MgZnO2 (space group P4/mmm), biaxially strained by +3% in the (001) plane, cell otherwise fixed by LDA+U => lowest zone-center optical phonon frequency (negative if imaginary) 163.3 cm-1
dolomite-type MgCdC2O6 (space group R-3), -1.5% biaxial strain in the (0001) plane by RPBE => calculated electronic band gap 3.78 eV
Zn3SSeTe (space group P3m1) by GGA-PBE => density 4.942 g/cm^3, average nearest-neighbor distance 2.451 Å, lattice parameter along the a axis 4.099 Å, length of lattice vector c 10.04 Å, average of the 4 shortest interatomic distances from the Zn site 2.513 Å
Ge2SSe (space group Pmn21) by DFT-LDA (remark: without LO-TO splitting) => maximum zone-center phonon frequency (no LO-TO splitting) 284 cm-1
CsKS (space group F-43m) by PET-OMAD-S+D3(BJ) (machine-learned potential) (remark: without LO-TO splitting) => maximum zone-center phonon frequency (no LO-TO splitting) 159 cm-1
Na2CoCrO4 (space group P-3m1) by GGA-PBE (remark: doubtful) => harmonic mean of the directional hole effective masses 6.830 m_e, largest on-site spin moment 2.828 μ_B
K4ZnP2 (space group R-3m) by PET-OMat-S (machine-learned potential) => atomic volume 35.0 Å^3/atom [experimental value: volume = 34.53 Å³/atom (diffraction)]
Mo2VN3 (space group P-3m1), 1.5 GPa by GGA-PBE => electronic density of states near the Fermi level (within about 0.2 eV) 0.682 states/eV per atom
Mg4As2O9 (space group P-3), 25% unlike-species pairs, P-3 ordering by r2SCAN meta-GGA (remark: doubtful: it includes the strain energy of another functional's geometry) => E − E(P-3c1 order, 50% unlike pairs) 379.3 meV atom⁻¹
NbSSe (space group P3m1) by GFN1-xTB (tight binding) => electronic density of states near the Fermi level (within about 0.4 eV) 1.036 states/eV per atom
CoCu2Al3 (space group Fmm2) by LAK => electronic density of states near the Fermi level (within about 0.2 eV) 0.406 states/eV per atom
tantalum phosphide (space group I41md) by PET-OMat-S (machine-learned potential) => atomic volume 15.9 Å^3/atom
HfZr2O6 (space group Immm) by GGA-PBEsol (remark: doubtful) => harmonic mean of the directional hole effective masses 0.702 m_e
SnGe3 (space group P-4m2), biaxially strained by +2% in the (110) plane by r2SCAN meta-GGA => atomic volume 26.4 Å^3/atom
2H-tantalum(IV) sulfide by vdW-DF-cx (remark: doubtful: it includes the strain energy of another functional's geometry) => formation energy -1.21 eV per atom [experimental value: formation enthalpy = -354 kJ/mol, or -1.223 eV/atom (powder, Kubaschewski's thermochemical tables)]
W7Mo (space group C2/m), -2.4% biaxial strain in the (001) plane by PET-OMAD-S (machine-learned potential) => energy relative to the unstrained structure 27.07 meV atom⁻¹, mean in-plane stress σ_∥ (positive = tensile) -11.80 GPa